Calculated properties

monoclinic ZrO2, (010) surface plane, 7.8 Å film | PBE0@PBE | calculated smallest direct gap: 4.186 eV [experimental value: bulk ZrO2 (monoclinic, P21/c): smallest direct gap = 5.3 eV (electron energy loss spectroscopy)]
rutile-type SiO2, (100) surface plane, 12.6 Å film | DFT (LDA) | calculated smallest direct gap: 4.705 eV [experimental value: bulk SiO2 (P42/mnm): optical gap = 8.75 eV (single crystal, 290 K, optical absorption threshold)]
YSc2N3, film with its surfaces parallel to the (110) planes, about 9 Å thick ({100} on the underlying cubic axes) | r2SCAN+D3(BJ)-ATM | calculated smallest direct gap: 0.419 eV
AgSbSeTe (P3m1), (11-20) surface, 6.4 Å film | HSE06@PBE | calculated smallest direct gap: 0.961 eV
scheelite ZrGeO4, (001) surface plane, 5.3 Å film | PBE0@PBE | calculated smallest direct gap: 6.243 eV
InGaSe2 (Pm), two-dimensional crystal, 2 layers | HSE06@PBE | calculated smallest direct gap: 1.885 eV
CsTlI2 (P-3m1), (10-10) surface plane, 9.0 Å film | HSE06@PBE | calculated smallest direct gap: 3.784 eV
β-GaSe (P6_3/mmc), two-dimensional crystal, 2 layers | hybrid DFT (HSE06) | calculated smallest direct gap: 2.426 eV [experimental value: bulk GaSe (P63/mmc): smallest direct gap = 1.97 eV (powder, diffuse reflectance)]
beta-MgCl2 (P-3m1), two-dimensional crystal, 4 layers | DFT (LDA) | calculated smallest direct gap: 5.366 eV [experimental value: bulk MgCl2 (R-3m): band gap = 9.2 eV]
In2BrI (Amm2), (110) surface plane, 9.8 Å film | DFT (r2SCAN) | calculated smallest direct gap: 1.700 eV
Bi2Sb2Se3Te3 (Pm), two-dimensional crystal, 2 layers | HSEsol | calculated smallest direct gap: 0.789 eV
SrCaBr4 (R-3m), (11-20) surface plane, 7.8 Å film | DFT (LDA) | calculated smallest direct gap: 3.716 eV
YIn2N3 (Immm) | HSEsol | calculated smallest direct gap: 1.446 eV
BaBiO2Cl (Cmcm) | hybrid DFT (HSE06) | calculated smallest direct gap: 4.508 eV [experimental value: band gap = 3.71 eV (powder, UV-vis diffuse reflectance)]
LiMgAs (F-43m) | HSE06@PBE | calculated smallest direct gap: 2.481 eV
RbGaF4 (I-4m2) | DFT (LDA) | calculated smallest direct gap: 5.058 eV
LiCuBr2 (Pmn2_1), (100) surface plane, 4.0 Å film | HSEsol | calculated smallest direct gap: 4.134 eV
NaBiF4 (R-3m), (11-20) surface plane, 8.2 Å film | PBE0@PBE | calculated smallest direct gap: 6.619 eV
Föppl-structure LiO | DFT (r2SCAN) | calculated smallest direct gap: 2.668 eV [experimental value: optical gap = 3.0 eV (powder, 295 K, UV/Vis diffuse reflectance)]
PbGeSSe (Pmn2_1) | HSE06@PBE (remark: doubtful: the step to a band edge, which was taken from another method's bands, may not hold here) | calculated smallest direct gap: 0.618 eV
TiO2 (Pnma), (010) surface plane, 3.8 Å film | RPBE | calculated smallest direct gap: 3.625 eV [experimental value: bulk TiO2 (anatase, I41/amd): smallest direct gap = 3.5 eV]
Zn3CdCl8 (R-3m) | rev-vdW-DF2 | calculated smallest direct gap: 3.755 eV
PbSnO2 (P4/nmm) | DFT (PBE) | calculated smallest direct gap: 1.723 eV
Sb2Te3 (R-3m), two-dimensional crystal, 3 layers | hybrid DFT (HSE06) | calculated smallest direct gap: 0.426 eV